Simulation summary

At the PBE+U level, calcite-type FeBO3 (space group R-3c) (remark: without LO-TO splitting) shows a maximum zone-center phonon frequency (no LO-TO splitting) of 1184 1/cm. According to BLYP, rutile GeO2 has an a-axis length of 4.537 angstrom and a c lattice constant of 2.925 angstrom. Experimentally, GeO2 (P42/mnm) has a = 4.396, c = 2.863 Å (tetragonal). At the r²SCAN+rVV10 level, double perovskite Cl6Cs2FeNa (space group Fm-3m) shows an a-axis length of 10.255 angstrom. Measurements on it find a = 10.34 Å (295 K, powder X-ray diffraction). According to HSEsol, CdSb (space group Pbca) has a G (polycrystalline average) of 24.3 GPa, a Young's modulus (isotropic average) of 62.9 GPa, an isotropic Poisson ratio ν of 0.294, an elastic constant C11 of 79.7 GPa, an elastic constant C12 of 36.8 GPa and an elastic constant C13 of 30.3 GPa. According to PBE0, B4Y (space group P4/mbm) has a volume of 10.0 A^3/atom. Experimentally, it has a volume of 10.16 Å³/atom (diffraction). At the RPBE level, marcasite-type OsP2 (space group Pnnm) shows an a-axis length of 5.147 angstrom, a unit cell dimension b of 5.956 angstrom and a c lattice constant of 2.962 angstrom. Measurements on it find a = 5.084, b = 5.874, c = 2.904 Å (120 K, diffraction, on the paper's own axes). At the r²SCAN+rVV10 level, PS4Tl3 (space group Pnma) shows an a-axis length of 8.758 angstrom, a unit cell dimension b of 10.754 angstrom and a c lattice constant of 8.992 angstrom. As measured, it has a = 8.733, b = 10.849, c = 8.959 Å (diffraction, on the paper's own axes). According to r²SCAN, Reuss's bound at 300 K, cubic BaO3Sn (space group Pm-3m) has a bulk elastic modulus of 151 GPa. Experiment gives it a bulk modulus of 146 GPa (cubic, ceramic). According to BLYP, orthorhombic K3S4Sb has an a-axis length of 11.190 angstrom, a unit cell dimension b of 11.805 angstrom and a c lattice constant of 7.974 angstrom. Experimentally, it has a = 10.731, b = 11.279, c = 7.709 Å (powder, 295 K, synchrotron X-ray diffraction, on the paper's own axes). At the GGA-PBE level, rutile F2Zn (space group P4_2/mnm) (remark: without LO-TO splitting) shows a maximum zone-center phonon frequency (no LO-TO splitting) of 480 1/cm. As measured, it has a highest zone-centre phonon of 522 cm⁻¹ (rutile, single crystal, B2g mode). At the r²SCAN level, CsCl-type IrZr shows a cohesive energy of 7.23 eV atom⁻¹. According to revPBE+D3, Os2Si3 (space group Pbcn) has a volume of 13.7 A^3/atom. In experiments on it, the volume is 13.74 Å³/atom (diffraction).